Task: estimate the r2SCAN result for Ti8N4O [P-4m2, #115].
Answer: unit-cell parameter a 4.191 angstrom and c-axis lattice parameter 8.518 angstrom

Task: estimate the r2SCAN result for a Sc substitutional on Ti in Ba2SnTiO6 [Fm-3m, #225] (1-in-4 replacement).
Answer: unit-cell parameter a 8.184 angstrom, average distance from the dopant site to its 6 nearest neighbors 2.085 angstrom and atomic volume change ΔΩ/Ω0 1.943 %

Task: estimate the PBEsol result for a slab cut parallel to the (001) plane of Ta3Mo (roughly 11 Å in thickness, corresponding to a {332} face of the cubic parent).
Answer: unit-cell parameter a 4.583 angstrom, b 5.377 angstrom, average nearest-neighbour interatomic distance 2.669 angstrom and z_max − z_min of the atomic positions 9.810 angstrom

Task: estimate the r2SCAN result for CaAu10Cu2 [P-1, #2].
Answer: unit-cell parameter a 5.380 angstrom, b 6.969 angstrom and c-axis lattice parameter 7.281 angstrom

Task: estimate the PBEsol result for SrTaNO2 [P4mm, #99].
Answer: unit-cell parameter a 3.967 angstrom and c-axis lattice parameter 4.212 angstrom

Task: estimate the r2SCAN result for an Al substitutional on Ni in Hf2TiNi2 [C2/m, #12] (1-in-14 replacement).
Answer: unit-cell parameter a 6.620 angstrom, b 8.609 angstrom, c-axis lattice parameter 3.379 angstrom, average distance from the dopant site to its 7 nearest neighbors 2.714 angstrom and atomic volume change ΔΩ/Ω0 1.206 %

Task: estimate the r2SCAN result for Bi substituting for Sn in SnSi3Ge4 [Fmm2] (1 in 4).
Answer: unit-cell parameter a 8.098 angstrom, b 16.07 angstrom, c-axis lattice parameter 11.36 angstrom, average distance from the dopant site to its 4 nearest neighbors 2.725 angstrom and atomic volume change ΔΩ/Ω0 0.727 %

Task: estimate the HSE06 result for Y5Ru2O12 [C2/m, #12].
Answer: unit-cell parameter a 12.27 angstrom, b 5.762 angstrom and c-axis lattice parameter 7.317 angstrom

Q: What does r2SCAN give for an Au substitutional on Pb (site 1 of 2) in MgPb2SnTe4 [P2/m, #10] (1-in-8 replacement)?
A: The unit-cell parameter a is 7.689 angstrom, the b is 4.453 angstrom, the c-axis lattice parameter is 7.729 angstrom, the average distance from the dopant site to its 6 nearest neighbors is 3.049 angstrom and the atomic volume change ΔΩ/Ω0 is -2.717 %.

Task: estimate the r2SCAN result for a Zn substitutional on Cu in SrCu4As2 [P42/mnm, #136] (1-in-16 replacement).
Answer: unit-cell parameter a 7.654 angstrom, c-axis lattice parameter 3.942 angstrom, average distance from the dopant site to its 9 nearest neighbors 2.683 angstrom and atomic volume change ΔΩ/Ω0 1.046 %

Task: estimate the r2SCAN result for AuSnSb [P213, #198].
Answer: unit-cell parameter a 6.687 angstrom, theoretical density 9.716 g/cc, average nearest-neighbour interatomic distance 2.774 angstrom and closest atom–atom distance 2.773 angstrom

Task: estimate the PBEsol result for CePd2Al3 [P6/mmm, #191].
Answer: unit-cell parameter a 5.381 angstrom and c-axis lattice parameter 4.202 angstrom
When CePd2Al3 (P6/mmm) is measured, a = 5.452, c = 4.213 Å (diffraction).

Q: What does r2SCAN give for W3B2 [P4/mbm, #127]?
A: The unit-cell parameter a is 6.031 angstrom, the c-axis lattice parameter is 3.155 angstrom, the theoretical density is 16.59 g/cc, the average nearest-neighbour interatomic distance is 2.225 angstrom and the closest atom–atom distance is 1.994 angstrom.

Q: What does r2SCAN give for a Bi substitutional on Zr (13-fold site) in Zr6ZnN [P-1, #2] (1-in-18 replacement)?
A: The unit-cell parameter a is 5.102 angstrom, the b is 5.906 angstrom, the c-axis lattice parameter is 5.893 angstrom, the mean dopant–nearest-neighbour distance is 2.878 angstrom and the atomic volume change ΔΩ/Ω0 is 1.527 %.

Task: estimate the r2SCAN result for an Au substitutional on Ir in Hf5Ir3 [P63/mcm, #193] (x_Au = 8.33%).
Answer: unit-cell parameter a 7.971 angstrom, c-axis lattice parameter 5.497 angstrom, average distance from the dopant site to its 11 nearest neighbors 2.961 angstrom and atomic volume change ΔΩ/Ω0 0.696 %

Q: What does r²SCAN+rVV10 give for a Co substitutional on Hg in HgO [P3221, #154] (1-in-12 replacement)?
A: The unit-cell parameter a is 3.546 angstrom, the c-axis lattice parameter is 8.644 angstrom, the average distance from the dopant site to its 2 nearest neighbors is 1.904 angstrom and the atomic volume change ΔΩ/Ω0 is -3.049 %.

Q: What does r²SCAN+rVV10 give for HfSe3 [P21/m, #11]?
A: The unit-cell parameter a is 5.403 angstrom, the b is 3.725 angstrom and the c-axis lattice parameter is 9.463 angstrom.
Experimentally, it has a = 5.379 Å (295 K, powder X-ray diffraction, on the paper's own axes).

Q: What does HSE06 give for a Si substitutional on Bi in orthorhombic BiCrO3 (1-in-8 replacement) (remark: not the ground state)?
A: The unit-cell parameter a is 5.465 angstrom, the b is 7.708 angstrom, the c-axis lattice parameter is 5.412 angstrom, the average distance from the dopant site to its 8 nearest neighbors is 2.319 angstrom and the atomic volume change ΔΩ/Ω0 is -1.470 %.

Q: What does r2SCAN give for MgCu5Ga2 [P4/mmm, #123]?
A: The unit-cell parameter a is 4.168 angstrom and the c-axis lattice parameter is 5.970 angstrom.

Task: estimate the r2SCAN result for an Au substitutional on Zn in Sc4ZrZn [P4/mmm, #123] (1-in-4 replacement).
Answer: unit-cell parameter a 3.254 angstrom, c-axis lattice parameter 12.88 angstrom, average distance from the dopant site to its 8 nearest neighbors 2.881 angstrom and atomic volume change ΔΩ/Ω0 0.426 %

Task: estimate the r²SCAN+D3(BJ) result for a Se substitutional on S (site 4 of 4) in PbZnS2 [P3m1, #156] (1-in-16 replacement).
Answer: unit-cell parameter a 3.868 angstrom, c-axis lattice parameter 15.24 angstrom, average distance from the dopant site to its 3 nearest neighbors 2.744 angstrom and atomic volume change ΔΩ/Ω0 0.446 %

Task: estimate the r2SCAN result for RuIr [P-6m2].
Answer: unit-cell parameter a 2.718 angstrom and c-axis lattice parameter 17.33 angstrom

Task: estimate the r2SCAN result for a Ga substitutional on Sn in TiRhCoSn [F-43m, #216] (1-in-8 replacement) (remark: not the ground state).
Answer: unit-cell parameter a 6.188 angstrom, average distance from the dopant site to its 8 nearest neighbors 2.617 angstrom and atomic volume change ΔΩ/Ω0 -1.335 %

Task: estimate the PBEsol result for Cu substituting for Co (next to 5 Co, 1 Ru and 8 Si) in RuCo4Si5 [P4/mmm] (1 in 16).
Answer: unit-cell parameter a 2.842 angstrom, c-axis lattice parameter 13.47 angstrom, average distance from the dopant site to its 14 nearest neighbors 2.597 angstrom and atomic volume change ΔΩ/Ω0 0.768 %

Task: estimate the HSE06 result for a Cu substitutional on Sn in Sr2SnO4 [Cmce, #64] (1-in-4 replacement).
Answer: unit-cell parameter a 5.673 angstrom, b 12.41 angstrom, c-axis lattice parameter 5.722 angstrom, average distance from the dopant site to its 6 nearest neighbors 1.946 angstrom and atomic volume change ΔΩ/Ω0 -2.872 %

Task: estimate the r2SCAN result for a La substitutional on Ba (17-fold site) in Ba3Ag8Ga3 [P-1, #2] (1-in-6 replacement).
Answer: unit-cell parameter a 4.785 angstrom, b 8.826 angstrom, c-axis lattice parameter 8.804 angstrom, average distance from the dopant site to its 17 nearest neighbors 3.441 angstrom and atomic volume change ΔΩ/Ω0 -2.265 %

Task: estimate the r2SCAN result for a Se substitutional on Te (site 2 of 2) in ScTe [P63/mmc, #194] (1-in-16 replacement).
Answer: unit-cell parameter a 4.109 angstrom, c-axis lattice parameter 13.75 angstrom, average distance from the dopant site to its 6 nearest neighbors 2.794 angstrom and atomic volume change ΔΩ/Ω0 -1.110 %

Task: estimate the r2SCAN result for SrMgSi [Pnma, #62].
Answer: unit-cell parameter a 7.817 angstrom, b 4.606 angstrom, c-axis lattice parameter 8.454 angstrom, theoretical density 3.055 g/cc, average nearest-neighbour interatomic distance 2.940 angstrom and closest atom–atom distance 2.788 angstrom

Task: estimate the r2SCAN result for a Sn substitutional on Ge in CdIn2GeAs4 [I-42m, #121] (1-in-4 replacement).
Answer: unit-cell parameter a 6.076 angstrom, c-axis lattice parameter 11.82 angstrom, average distance from the dopant site to its 4 nearest neighbors 2.603 angstrom and atomic volume change ΔΩ/Ω0 1.457 %

Q: What does r2SCAN give for Ba3YSb3 [C2/c]?
A: The unit-cell parameter a is 10.70 angstrom, the b is 13.73 angstrom and the c-axis lattice parameter is 8.652 angstrom.

Task: estimate the r2SCAN result for CaMg5Cu2 [Immm, #71].
Answer: unit-cell parameter a 4.100 angstrom, b 8.202 angstrom, c-axis lattice parameter 10.24 angstrom, theoretical density 2.785 g/cc, average nearest-neighbour interatomic distance 2.741 angstrom and closest atom–atom distance 2.658 angstrom

Q: What does r2SCAN give for a Na substitutional on Ca in MgZn2-type CaCd2 (1-in-12 replacement)?
A: The unit-cell parameter a is 5.990 angstrom, the c-axis lattice parameter is 9.594 angstrom, the average distance from the dopant site to its 16 nearest neighbors is 3.519 angstrom and the atomic volume change ΔΩ/Ω0 is -0.178 %.